Simulation summary

Formula; Space group; System; Theory; Remark; Computed energy gap [eV]; experimental value
Cs2Pb2Cl3Br3; Cm; +1.6% biaxial strain parallel to (100), zero out-of-plane strain; HSE06@PBE; -; 2.34; unstrained CsPbBr1.5Cl1.5 (alloy, Pnma): band gap = 2.6 eV (diffuse reflectance)
ordered Mg0.5Zn0.5O; R-3m; -3% biaxial strain parallel to (0001); PBE0@PBE; -; 5.39; Mg0.5Zn0.5O (alloy): band gap = 4.5 eV (film)
barium titanium oxide (BaTiO3); Pm-3m; in the unit cell of SrTiO3; DFT-PBE; -; 1.84; unstrained BaTiO3 (Pm-3m): band gap = 3.41 eV (thermal gap from high-temperature equilibrium conductivity (above 600 C), conductivity minimum vs PO2)
ScPb2NbO6; P4/mmm; on the lattice of LuPb2NbO6; hybrid DFT (HSE06); -; 2.51; unstrained ScPb2NbO6 (alloy, Pm-3m): band gap = 3.2 eV (optical absorption edge)
NaAlTe2; I4/mcm; -; DFT-PBEsol; -; 1.23; -
GeSb2SeTe3; -; 2D form; hybrid DFT (HSE06); doubtful: the step to a band edge, which was taken from another method's bands, may not hold here; 0.47; -
TiPtTe4; P2/m; P = 4 GPa; PBE+D3(BJ); -; 0.00; -
bcc niobium metal; -; P = 16 GPa; PW91; -; 0.00; Nb (Im-3m) at ambient pressure: band gap = 0 eV (a metal, no gap)
zinc(II) selenide (ZnSe); P4/nmm; -1.5% biaxial strain parallel to (001); HSE06+D3(BJ); -; 2.62; unstrained ZnSe (F-43m): band gap = 2.6 eV (300 K)
ordered Ge0.625Si0.375; P3m1; -; PBEsol0; -; 1.46; -
BST50 (BaSrTi2O6); P4/mmm; -; HSE03; -; 2.92; Ba0.5Sr0.5TiO3 (alloy, Pm-3m): optical gap = 3.05 eV (film, spin-coated at 5500 rpm on Si(100), annealed 850 C, reflectance Tauc plot)
titania (TiO2); P3_221; uniaxial ε_[1-100] = +1.6%, ε_⊥ = 0; DFT (r2SCAN); -; 3.80; unstrained TiO2 (phase not stated): band gap = 3.03 eV (300 K)